Calculated properties

With r2SCAN+D3(BJ), we obtain for In2GaTeSe2 [P3m1] (+1.6% uniaxial strain along [11-20]) a lowest optical phonon at the zone centre (negative if imaginary) of 13.20 cm⁻¹.
Calculations on Ti3Al [Pm-3m] (on the lattice of Ti3In) with r2SCAN-L (remark: doubtful) yield a mean Fermi velocity of 1.508 10⁵ m/s.
Calculations on ZnMg₂Ba₃ [P4/mmm] with PBEsol yield a lowest optical phonon at the zone centre (negative if imaginary) of 49.67 cm⁻¹.
With LAK, we obtain for B2 GaCo (+3% biaxial strain in the (111) plane, other dimensions held) a density of states within about 0.2 eV of the Fermi level of 0.647 states/eV per atom, a mean Fermi velocity of 2.234 10⁵ m/s, an energy relative to the unstrained cell of 29.25 meV/atom and a mean in-plane stress, positive in tension of 11.60 GPa.
Calculations on ZnCuIr₂ [C2/m] with PBEsol yield a volume of 13.3 Å³/atom.
Calculations on Rh₂BaSi [R3̄m] with LDA yield a density of states within about 0.2 eV of the Fermi level of 0.467 states/eV per atom and a mean Fermi velocity of 4.488 10⁵ m/s.
Calculations on Zn₃Au₂ [R3̄m] with r2SCAN yield a density of 12.70 g/cm³, a mean distance to the nearest neighbour of 2.698 Å, a lattice constant a of 4.403 Å, a lattice constant c of 13.79 Å and a mean distance from the Au site to its 14 nearest neighbours of 2.896 Å.
With PBEsol, we obtain for kesterite-type CZTS (+2.4% biaxial strain in the (001) plane) (remark: without LO-TO splitting) a top optical phonon of 328 cm-1. As measured, unstrained Cu2ZnSnS4 (I-4) has a highest zone-centre phonon of 352 cm⁻¹ (single crystal, polarised Raman scattering).
Calculations on Sr2NbO4 [I4/mmm] with PBEsol (remark: without LO-TO splitting) yield a top optical phonon of 636 cm-1.
With MACE-MPA-0 (machine-learned potential), we obtain for PtAuTiMg [F4̄3m] a lowest optical phonon at the zone centre (negative if imaginary) of 59.39 cm⁻¹.
Calculations on Zn₂MgN₂ [P3̄m1] (+2% biaxial strain in the (0001) plane, other dimensions held) with PBEsol+D3 yield an energy relative to the unstrained cell of 9.889 meV/atom and a mean in-plane stress, positive in tension of 6.984 GPa.
Calculations on SbNS₂Cl₆ [Immm] (at 1 GPa) with PET-OMat-S+D3(BJ) (machine-learned potential) yield a volume of 23.9 Å³/atom. When SbNS2Cl6 (Immm) at ambient pressure is measured, the volume is 26.22 Å³/atom (diffraction).
Calculations on BeBaSbH [P3m1] with PBEsol yield an energy of formation of -0.66 eV/atom.
Calculations on ZnCaSrTeO₆ [Cm] with HSEsol+SOC (remark: without LO-TO splitting) yield a top optical phonon of 779 cm-1.
With SevenNet-0 (machine-learned potential), we obtain for ZrSc₂MgO₆ [R3] (remark: without LO-TO splitting) a top optical phonon of 635 cm-1.
Calculations on Sn₄CdZn₃Ba₄ [Imm2] with PBEsol yield a volume of 31.1 Å³/atom.
With r2SCAN+D4, we obtain for BiCaBaBr [R3̄m] a mean electronic relative permittivity of 5.561, a long-wavelength refractive index (mean over directions) of 2.358 and a birefringence (extraordinary less ordinary index) of -0.153.
With r2SCAN, we obtain for Co₃Fe₂Ge [P3̄m1] (-3% uniaxial strain along [0001]) (remark: without LO-TO splitting) a top optical phonon of 307 cm-1.
With PET-OMAD-S (machine-learned potential), we obtain for half-Heusler SnPtSc a bulk modulus of 111 GPa.
With PET-OMat-S (machine-learned potential), we obtain for PtPdZr₄ [P4/mmm] an energy of formation of -0.60 eV/atom.
With HSE06+BSE, we obtain for AlScN₂ [R3̄m] (at 16 GPa) a refractive index at 589 nm with excitons of 2.834.
Calculations on Ca2Co4B4ON [Cmmm] (-1.2% uniaxial strain along [100]) with r2SCAN (remark: without LO-TO splitting) yield a top optical phonon of 1154 cm-1.
Calculations on Zn₃Mg₂O₅ [I4̄m2] with rigid-ion Morse (force field) (remark: without LO-TO splitting) yield a top optical phonon of 682 cm-1.
With r2SCAN+D4, we obtain for NaCsI₂ [P4/nmm] a lowest optical phonon at the zone centre (negative if imaginary) of 17.93 cm⁻¹, a mean electronic relative permittivity of 2.780, a long-wavelength refractive index (mean over directions) of 1.667 and a birefringence (extraordinary less ordinary index) of -0.008.
Calculations on V3Zn6Al2Ga [C2/m] (at 6 GPa) with HISS yield a theoretical band gap of 0.00 eV.
With HSE06, we obtain for Pt₂PdFe [P4/mmm] (+1.5% uniaxial strain along [110], other dimensions held) a density of states within about 0.2 eV of the Fermi level of 0.417 states/eV per atom, a largest spin moment on one atom of 3.845 μB, an energy relative to the unstrained cell of 3.627 meV/atom and a uniaxial stress, positive in tension of 5.050 GPa.
Calculations on InPt₄Cd₃ [I4/mmm] with optB88-vdW yield a density of states within about 0.2 eV of the Fermi level of 0.263 states/eV per atom.
With r2SCAN+D3(BJ), we obtain for tungsten thiotetrachloride (WSCl₄) [P1̄] a lattice constant a of 6.067 Å, a lattice constant b of 6.922 Å, a lattice constant c of 8.200 Å, a density of 3.816 g/cm³, a mean distance to the nearest neighbour of 2.227 Å and a shortest distance from S to its first shell of neighbours of 2.082 Å. Measurements on it find a = 6.092 Å (single crystal, single-crystal X-ray diffraction, on the paper's own axes) and a density of 3.76 g/cm³ (single crystal, X-ray density, X-ray diffraction).
Calculations on titanium triselenide (TiSe₃) [P2₁/m] with LDA yield a volume of 20.1 Å³/atom.
Calculations on L12-ordered Pt₃Co (+3.6% shear strain between [110] and [001]) with HSE12s yield a lowest optical phonon at the zone centre (negative if imaginary) of 106.1 cm⁻¹.
Calculations on Ga₄Au₂Sc [R3̄m] with LDA yield a density of states within about 0.2 eV of the Fermi level of 0.300 states/eV per atom.
Calculations on ZnAuTi₄ [P4/mmm] with r2SCAN yield a volume of 16.5 Å³/atom.